triclinic ScGaNb2O8 (P-1, No. 2), +1.5% (010) biaxial strain by DFT (PBEsol) → volume 11.2 Å³/atom
tetragonal Sr2Pd4ZnPb3 (P-4m2, No. 115) by DFT (r2SCAN) → density 8.969 g/cm³, mean distance to the nearest neighbour 2.865 Å, lattice constant a 4.746 Å, lattice constant c 10.58 Å, mean distance from the Pb site to its first shell of neighbours 2.711 Å
orthorhombic RhAgCu2 (Pmm2, No. 25) by WC → density of states within about 0.2 eV of the Fermi level 0.706 states/eV per atom
monoclinic MnPtSe3S (Pm, No. 6), uud state by DFT (LDA) → net moment 0.14 μB/atom
rhombohedral PbSi2C2 (R3m, No. 160) by rev-vdW-DF2 → energy of formation 0.49 eV/atom
triclinic C4H8N10O8 (P-1, No. 2), pressurized to 1.5 GPa by r2SCAN+D3(BJ) → volume 8.9 Å³/atom; vs measured: C4H8N10O8 (P-1) at ambient pressure: volume 9.79 Å³/atom (296 K, diffraction)
monoclinic ordered Hf0.5Ti1.5Si0.25Ge0.75 (C2, No. 5) by DFT (LDA) (remark: doubtful: it includes the strain energy of another functional's geometry) → energy of formation -0.64 eV/atom
zinc-blende MgSe (F-43m) by DFT (r2SCAN) → computed smallest direct gap 3.334 eV; vs measured: band gap 4.05 eV (zinc blende, 300 K)
Ti2PtSiGe (Immm) by hybrid DFT (HSE06) (remark: doubtful: it includes the strain energy of another functional's geometry) → energy of formation -0.87 eV/atom
rhombohedral Ga3In4As4Sb3 (R3m, No. 160) by DFT (r2SCAN) (remark: doubtful: the gap is so narrow that the bands may be crossed or inverted) → computed smallest direct gap 0.091 eV
tetragonal MgIn2GeN4 (I-42m, No. 121) by DFT (PBEsol) (remark: doubtful) → static permittivity 11.7
orthorhombic Hf3NbO8 (Cmmm, No. 65), +1% uniaxial strain parallel to [001] by MACE-MPA-0 (machine-learned potential) → energy relative to the unstrained cell 0.683 meV/atom, uniaxial stress, positive in tension 1.994 GPa
rhombohedral CaAgTeBr (R-3m, No. 166) by B3PW91 → computed smallest direct gap 2.983 eV
monoclinic BaHfBi2O8 (C2/m, No. 12) by MACE-MPA-0 (machine-learned potential) → volume 16.6 Å³/atom
monoclinic CH3Cl (P2_1/c, No. 14) by HSE06+D3(BJ) → computed smallest direct gap 7.020 eV
MgSnF6 (Fm-3m) by hybrid DFT (HSE06) → computed smallest direct gap 7.483 eV
orthorhombic SnPb2TeO4Br2 (Amm2, No. 38), -2.4% (100) biaxial strain by DFT (r2SCAN) → mean electron mass 0.33 m_e
orthorhombic TiAl2 (Pmmn, No. 59), +0.75% (001) biaxial strain by rSCAN → computed band gap 0.00 eV
monoclinic BaCaGeS4 (P2_1/m, No. 11) by N12-SX → computed smallest direct gap 3.751 eV
Zr5B4 (R-3m) by DFT (LDA) (remark: doubtful: it includes the strain energy of another functional's geometry) → energy of formation -0.41 eV/atom
Hf5Zr3Pt2Cu2 (Cm), at 6 GPa by DFT (r2SCAN) → volume 18.5 Å³/atom
orthorhombic CaVS3 (Pnma, No. 62) by DFT (r2SCAN) → volume 19.0 Å³/atom
triclinic Mn3As2O8 (P-1, No. 2) by r2SCAN+rVV10 (remark: not the ground state) → largest spin moment on one atom 4.331 μB
orthorhombic Al3As2Sb (Immm, No. 71) by PBEsol+D3 (remark: doubtful: it includes the strain energy of another functional's geometry) → energy of formation -0.15 eV/atom
tetragonal LaSc4Ga5 (P4/mmm, No. 123) by PET-OMAD-S (machine-learned potential) → lowest optical phonon at the zone centre (negative if imaginary) 58.68 cm⁻¹
monoclinic Y4SnSbS2 (P2/m, No. 10) by DFT (r2SCAN) → energy of formation -1.68 eV/atom
AgCu5 (R32) by hybrid DFT (HSE06) → density of states within about 0.2 eV of the Fermi level 0.249 states/eV per atom
YMgAsO (P4/nmm) by DSH → computed smallest direct gap 1.953 eV
Sr2Pt3AuPb4 (P-4m2) by SCAN (remark: doubtful: it includes the strain energy of another functional's geometry) → energy of formation -0.58 eV/atom
monoclinic CuNb13O33 (C2/m, No. 12), +3% (100) biaxial strain by DFT (r2SCAN) → computed smallest direct gap 1.375 eV
TaOsP (Pnma) by PET-MAD-S 1.6 (machine-learned potential) → bulk modulus 248 GPa
wurtzite ZnTe, -1.6% (10-10) biaxial strain by DFT (PBEsol) → volume 27.4 Å³/atom; vs measured: unstrained ZnTe (P63mc): volume 27.59 Å³/atom (diffraction)